α-GaAsO4 (P3121), +1.5% biaxial strain in the (11-20) plane | PBE0@PBE | calculated smallest direct gap: 5.712 eV
HfSn3O8 (I-42m), on the lattice of HfZr3O8 | GW (G0W0@PBEsol) | calculated smallest direct gap: 3.261 eV
ScAlN2 (P3m1, trigonal) | MS2 | calculated smallest direct gap: 3.545 eV
quartz (SiO2) (P3221, trigonal), (11-20)-plane biaxial strain: -1.5% | PBE | calculated smallest direct gap: 6.240 eV [experiment: unstrained SiO2 (P42/mnm): optical gap 8.75 eV (single crystal, 290 K, optical absorption threshold)]
AgLi2CuS2 (P-6m2, hexagonal), pressurized to 12 GPa | HSEsol | calculated smallest direct gap: 1.021 eV
tetragonal BiOCl (P4/nmm, tetragonal), pressurized to 8 GPa | GW (G0W0@PBE) (remark: doubtful: the result may have an error that comes from the set-up or the analysis) | calculated smallest direct gap: 3.402 eV [experiment: BiOCl (P4/nmm) at ambient pressure: smallest direct gap 3.5 eV (298 K, optical absorption)]
Al2SbAs (R3m, rhombohedral), (0001)-plane biaxial strain: -2.4% | WC | calculated smallest direct gap: 0.377 eV
CdCl2 (R-3m, rhombohedral), +4.5% shear deformation between [0001] and [1-100] | PBE+D3(BJ) | calculated smallest direct gap: 3.611 eV [experiment: unstrained CdCl2 (R-3m): band gap 6.4 eV (single crystal, near-normal-incidence reflectance)]
In2AlP2As (P3m1, trigonal), pressurized to 3 GPa | TASK | calculated smallest direct gap: 2.031 eV
TlInSeTe (Ima2), +2% biaxial strain in the (010) plane | PBEsol | calculated smallest direct gap: 0.397 eV
Ga4TeSe3 (P3m1, trigonal), uniaxial [0001] strain of +1%, laterally clamped | PBEsol | calculated smallest direct gap: 0.424 eV
GeSnS2Se2, 2D form, ε_biax = +2.4% in plane | PBEsol | calculated smallest direct gap: 0.486 eV
GeSi3 (P3m1) | GW (G0W0@PBE) | calculated smallest direct gap: 1.230 eV
CsPbI3 (I4/mcm, tetragonal), uniaxial [100] strain of +3.6%, laterally clamped | HSE06@PBE | calculated smallest direct gap: 1.947 eV
KLiBi2O6 (R32), at 6 GPa | PBE0@PBE | calculated smallest direct gap: 1.777 eV
Pb3Sn2Se2Te3 (I4mm, tetragonal), -3% uniaxial strain parallel to [110] | PBE | calculated smallest direct gap: 0.368 eV
10H-SiC (P3m1), at 5 GPa | GFN1-xTB (tight binding) | calculated smallest direct gap: 2.998 eV [experiment: SiC (cubic, F-43m) at ambient pressure: smallest direct gap 6.0 eV (300 K)]
hexagonal GaP, +1.2% uniaxial strain parallel to [11-20] | PBE0@PBE | calculated smallest direct gap: 2.563 eV [experiment: GaP (wurtzite, P63mc): band gap 2.13 eV (nanostructure, 4 K)]
K2NiF4-type Ba2SnO4, (110)-plane biaxial strain: -1.5% | PBE0@PBE | calculated smallest direct gap: 5.656 eV
BC2N (P2221), at 2 GPa | GW (G0W0@PBE) | calculated smallest direct gap: 3.545 eV
cotunnite (PbCl2) (Pnma), +3% biaxial strain in the (001) plane | PBE0@PBE | calculated smallest direct gap: 5.645 eV [experiment: PbCl2 (Pnma): band gap 4.86 eV (probably a direct gap, at an unstated temperature, from optical spectra, on microcrystals embedded in NaCl)]
SnBr4 (P21/c, monoclinic), pressurized to 2 GPa | HSE06@PBE | calculated smallest direct gap: 3.400 eV
zinc-blende HfC (F-43m) | HSE03 (remark: doubtful: the step to a band edge, which was taken from another method's bands, may not hold here) | calculated smallest direct gap: 0.778 eV
Sc3Al2GaN6 (Pmm2) | HSE06 | calculated smallest direct gap: 2.075 eV